r2SCAN+rVV10 predicts that MnGa (P2₁3, #198) has a total magnetic moment per atom of 1.6 μ_B/atom.

r2SCAN gives ZrTi₄N₅ (I4/m, #87) (+1% biaxial strain in the (001) plane) an a of 6.894 Å, a lattice constant c of 4.318 Å, a crystallographic density Dx of 5.708 g/cc, a mean distance to the closest neighbouring atom of 2.111 Å, a minimum first-shell coordination distance d_min of Ti of 2.099 Å and a d_max from Ti to its first coordination shell of 2.210 Å.

HSE06@PBE gives Sn2Ge2Se3Te (Pm) (+3.38% shear strain between [010] and [001]) (remark: doubtful: the k-points may have missed a band edge, or a crossing of bands) a computed Eg^dir of 1.125 eV.

PBE+D3(BJ) gives Bi₂Te₂Se (R-3m, #166) (-3% biaxial strain in the (0001) plane) a computed bandgap energy of 0.3 eV. When unstrained Bi2Te2Se (R-3m) is measured, the band gap is 0.29 eV (maximum of Bi2Te3-Bi2Se3 alloy series, near this composition).

PET-OMAD-S (machine-learned potential) predicts that TaSiC₂ (P6₃mc, #186) has a single-crystal elastic constant C44 of 54.77 GPa, a Hill-averaged Poisson ratio of 0.312, a longitudinal sound speed in the polycrystalline material of 6.346 km/s, a transverse acoustic velocity vT in polycrystalline form of 3.318 km/s and a θD from elastic constants of 479.8 K.

MACE-MPA-0 (machine-learned potential) gives MnPdPtNi₉ (P4mm, #99) a K0 of 195 GPa.

PBE gives Al₄P₂AsSb (R3m, #160) a volume per atom of 24 Å3/atom.

PBE predicts that zincblende InSb (F-43m, #216) (-2% biaxial strain in the (111) plane) (remark: without LO-TO splitting) has a highest optical phonon frequency at Γ of 171 cm^-1. As measured, unstrained InSb (zincblende, F-43m) has a highest zone-centre phonon of 179.6 cm⁻¹ (300 K, polarized micro-Raman).

GLLB-SC gives KAlSiO4 (P31c) (-1% biaxial strain in the (0001) plane) (remark: doubtful) a harmonic average of the effective mass of holes over crystal directions of 2.140 m_0.

SevenNet-0 (machine-learned potential) gives Zr₂AgCu₃ (P3m1, #156) (remark: without LO-TO splitting) a highest optical phonon frequency at Γ of 217 cm^-1.

LDA+SOC gives a sheet of W2Se3Te (remark: doubtful) an electron affinity χ of 4.1 eV.

PBEsol predicts that TiSiO4 (P2) has a ΔHf of -3.0 eV/atom.

SevenNet-l3i5 (machine-learned potential) gives InBSb₂ (R3m, #160) a G_VRH of 14.40 GPa, an isotropic Young's modulus in the Voigt–Reuss–Hill (VRH) scheme of 38.90 GPa, a single-crystal elastic constant C11 of 54.68 GPa, a single-crystal elastic constant C12 of 23.62 GPa, a single-crystal elastic constant C13 of 49.44 GPa and a single-crystal elastic constant C33 of 100.2 GPa.

PBEsol gives SiO₂ (P6₅22, #179) (+1.5% uniaxial strain along [0001]) an a of 7.295 Å, a lattice constant c of 7.153 Å, a crystallographic density Dx of 1.816 g/cc, a mean distance to the closest neighbouring atom of 1.613 Å, a minimum first-shell coordination distance d_min of O of 1.612 Å and a d_max from O to its first coordination shell of 1.614 Å. When unstrained SiO2 (phase not stated) is measured, the density is 2.65 g/cm³ (crystalline).

LDA predicts that Mo₄SSe₇ (Cm, #8) (+0.8% biaxial strain in the (100) plane) (remark: doubtful) has an electron effective mass of 0.56 m_0.

PBE gives ZrTi3O8 (C222) a computed bandgap energy of 2.2 eV.

PBEsol predicts that AlB2-type HfB₂ (P6/mmm, #191) (+3% uniaxial strain along [0001]) has a volume per atom of 10 Å3/atom. When unstrained HfB2 (P6/mmm) is measured, the volume is 9.90 Å³/atom (diffraction).

PBE predicts that Mn₃S₂Se (I-4m2, #119) (no spin) has a volume per atom of 16 Å3/atom.

PET-OMat-S (machine-learned potential) predicts that TiMoN₂ (Cc, #9) (-1.5% biaxial strain in the (100) plane) has a volume per atom of 10 Å3/atom.

WC gives Mn₂Ni (I4/mmm, #139) (remark: not the ground state) a N(E) within ~0.2 eV of EF of 1.490 states/eV per atom, a mean carrier speed at the Fermi energy of 2.459 10⁵ m/s, a spin polarization around the Fermi energy of 15.77 % and a max. atomic spin moment ms of 1.058 Bohr magnetons.

PBE predicts that a freestanding sheet of AgBP₂S₆ (+0.75% biaxial strain in its plane) has a mean distance to the closest neighbouring atom of 2.050 Å, a thickness excluding van der Waals radii of 3.562 Å, a minimum first-shell coordination distance d_min of P of 1.979 Å and a d_max from P to its first coordination shell of 2.198 Å.

PET-OMat-S (machine-learned potential) predicts that Ru₄HfNbSi₄ (P4/mmm, #123) has a single-crystal elastic constant C44 of 45.60 GPa, a Hill-averaged Poisson ratio of 0.361, a longitudinal sound speed in the polycrystalline material of 5.699 km/s, a transverse acoustic velocity vT in polycrystalline form of 2.661 km/s and a θD from elastic constants of 359.1 K.

EAM (force field) gives TiCu (P3m1, #156) a G_VRH of 32.52 GPa, an isotropic Young's modulus in the Voigt–Reuss–Hill (VRH) scheme of 88.10 GPa, a single-crystal elastic constant C11 of 137.9 GPa, a single-crystal elastic constant C12 of 94.38 GPa, a single-crystal elastic constant C13 of 64.95 GPa and a single-crystal elastic constant C33 of 186.3 GPa. Measurements on TiCu (amorphous) find a Young's modulus of 96.7 GPa (293 K).

vdW-DF2 predicts that Ir7Ge2Si2 (P3m1) has a N(E) within ~0.4 eV of EF of 0.515 states/eV per atom.